Computed values

compound & space group & system & method & remark & result & observed \\
\hline
PbSi2Ge3 & P3m1 & neutral Ge interstitial, 24-atom cell, from the pure elements & r2SCAN meta-GGA & doubtful: it includes the strain energy of another functional's geometry & ΔE$_{f}$ 1.47 eV & - \\
(11$\bar{2}$0)-oriented ordered Sn$_{0.5}$Ge$_{0.5}$Se surface & #160 & 6.2 Å slab & DFT (PBE) & - & CBM depth below vacuum 4.09 eV & - \\
Al$_{3}$Cu$_{2}$ & #139 & Si substituting for Al (Si$_\text{Al}$) (next to 8 Al and 4 Cu), on 1 of 15 sublattice sites & DFT (PBEsol) & - & DOS within ~0.4 eV of E$_{F}$ 0.323 states/eV per atom & - \\
ZrN & P63/mmc & C substituting for N, 25% C & DFT (PBE) & - & DOS within ~0.4 eV of E$_{F}$ 0.280 states/eV per atom & - \\
CoRh & #187 & - & r2SCAN meta-GGA & - & DOS within ~0.4 eV of E$_{F}$ 0.818 states/eV per atom; spin polarization around the Fermi energy -41.40 %; largest local magnetic moment (spin contribution) 2.156 μB & - \\
ZnV2O6 & C2 & neutral O vacancy (site 2 of 3), 36-atom cell & HSEsol & - & calculated HOMO-LUMO energy gap ΔE$_{HL}$ 1.195 eV; total magnetic moment per cell 2 μB; largest local magnetic moment (spin contribution) 0.687 μB & - \\
MgZnO2 & P-4m2 & neutral O vacancy, 32-atom cell & DFT (PBE) & - & average outward relaxation of the first-neighbor shell around the defect -0.090 Å; largest displacement of a host atom 0.242 Å & - \\
rhombohedral Bi2Se3 & R-3m & sheet, 1 layer & DFT-LDA & - & cleavage energy 0.28 J m-2 & - \\
rhombohedral Bi & R-3m & (10-11) surface, 18.9 Å film & optB86b-vdW & doubtful: it includes the strain energy of another functional's geometry & surface energy 0.54 J m-2 & Bi (phase not stated): mean surface energy = 0.5 J/m² (513 K) \\
(110)-oriented InP surface & - & 12.6 Å slab & DFT (PBE) & - & surface energy 0.58 J m-2 & surface energy = 0.86 J/m² (single crystal, (110) face, indentation bend fracture) \\
(010)-oriented CrF$_{2}$ surface & #14 & 6.9 Å slab & DFT (PBEsol) & - & magnetization M 1.33 Bohr magnetons per atom & - \\
(010)-oriented ordered PtGe$_{0.5}$Si$_{0.5}$ surface & #26 & 18.0 Å slab & DFT (PBEsol) & - & surface energy 1.95 J m-2 & - \\
(001)-oriented AgLiF$_{4}$ surface & #14 & 8.1 Å slab & r²SCAN+SOC & doubtful: it includes the strain energy of another functional's geometry & surface energy 0.24 J m-2 & - \\
(10$\bar{1}$0)-oriented TaZr$_{2}$C$_{3}$ surface & #164 & 8.4 Å slab & DFT (PBEsol) & - & surface energy 3.65 J m-2 & - \\
PbMg$_{2}$ & - & (110)-oriented film, ~10 Å thick, outermost Pb replaced by Si & r2SCAN meta-GGA & - & CBM depth below vacuum 3.33 eV & - \\
TiO$_{2}$ & #194 & - & DFT (PBEsol) & - & total (electronic + ionic) dielectric constant 7.0 & TiO2 (phase not stated): static permittivity = 96 (polycrystal, 298 K, at 1 MHz) \\
(001)-oriented B27 TiSi surface & - & 10.0 Å slab & WC & - & electron work function 4.11 eV & - \\
PtNi2Cu2Al5 & P3m1 & neutral Al vacancy (next to 6 Al, 1 Cu and 4 Ni), 30-atom cell, from the pure elements & MACE-MPA-0 (machine-learned potential) & - & ΔE$_{f}$ 2.23 eV & - \\
(110)-oriented MgSr surface & #221 & 17.8 Å slab & DFT (PBE) & - & surface energy 0.49 J m-2 & - \\
(001)-oriented face-centered cubic Ru surface & - & 21.0 Å slab & DFT (PBE) & - & calculated electronic band gap 0.00 eV & bulk Ru (phase not stated): band gap = 0 eV (a metal, no gap) \\
CrBO$_{3}$ & #167 & Cl substituting for O (Cl$_\text{O}$), with 16.7% chlorine & DFT (PBEsol) & - & cell parameter a 4.801 Å; lattice parameter c 15.42 Å; avg. dopant–NN distance 1.858 Å; volume change per atom 19.16 % & - \\
orthorhombic tridymite (SiO2) & C2221 & - & HSE06 hybrid DFT & - & calculated min. direct gap 7.340 eV & SiO2 (P42/mnm): optical gap = 8.75 eV (single crystal, 290 K, optical absorption threshold) \\
(10$\bar{1}$0)-oriented ordered Sn$_{0.5}$Ge$_{0.5}$ surface & #186 & 7.4 Å layer with hydrogen surface passivation & DFT (PBE) & doubtful: it includes the strain energy of another functional's geometry & γ (relative to bulk and molecular H$_{2}$) 0.387 J m-2 & - \\
zinc blende AlP & - & S substituting for P (S$_\text{P}$), on 1 of 16 sublattice sites & r2SCAN meta-GGA & doubtful: it includes the strain energy of another functional's geometry & substitutional energy 0.41 eV & - \\
(110)-oriented chalcopyrite InAgS$_{2}$ surface & - & 4.1 Å slab & DFT (PBEsol) & - & surface energy 0.35 J m-2 & - \\
RbFe2As2 & I4/mmm & Sr substituting for Rb, 1 in 5 & DFT (PBEsol) & - & DOS within ~0.4 eV of E$_{F}$ 0.803 states/eV per atom; spin polarization around the Fermi energy -46.52 %; total magnetic moment per cell 6.028 μB; largest local magnetic moment (spin contribution) 1.485 μB & - \\
(100)-oriented t-HfO$_{2}$ surface & - & 12.4 Å slab & HSE06@PBE & - & calculated electronic band gap 5.30 eV & bulk HfO2 (phase not stated): band gap = 5.8 eV (approximate) \\
(10$\bar{1}$0)-oriented WTiGe surface & #189 & 6.1 Å slab & r2SCAN meta-GGA & - & electron work function 4.26 eV & - \\
Sb$_{2}$S$_{3}$ & - & two-dimensional (2D) nanosheet & PBEsol+D3(BJ) & - & CBM depth below vacuum 4.15 eV & - \\
hexagonal GdH$_{3}$O$_{3}$ & - & - & DFT (PBE) & - & cell parameter a 6.415 Å; lattice parameter c 3.622 Å & a = 6.345, c = 3.63 Å \\
WRe$_{2}$O$_{9}$ & #164 & - & DFT (PBEsol) & - & DOS within ~0.4 eV of E$_{F}$ 0.180 states/eV per atom; excess enthalpy over a mechanical mixture of Pm$\bar{3}$m ReO$_{3}$ and Pm$\bar{3}$m WO$_{3}$ -4.539 meV atom⁻¹ & - \\
CoCu2 & I4/mmm & (110) surface, 3.5 Å film & revPBE & - & DOS within ~0.2 eV of E$_{F}$ 0.688 states/eV per atom; spin polarization around the Fermi energy -50.27 %; largest local magnetic moment (spin contribution) 1.813 μB & - \\